crystal & space group & system & functional & calculated minimum direct energy gap [eV] & experiment \\
\hline
NaTaS$_3$ & C2/m, #12 & at 2 GPa & optB88-vdW & 1.189 & - \\
rhombohedral germanium monoselenide & - & - & DFT (LDA) & 0.418 & GeSe (Pnma): smallest direct gap 1.15 eV (single crystal, room-temperature absorption) \\
Sn$_3$GeO$_8$ & C2/m, #12 & - & DFT (PBE) & 0.983 & - \\
Ga$_2$AlAs$_3$ & Imm2, #44 & (001) biaxial strain, ε$_∥$ = +1.5%, ε$_⊥$ = 0 & DFT (PBE) & 0.352 & - \\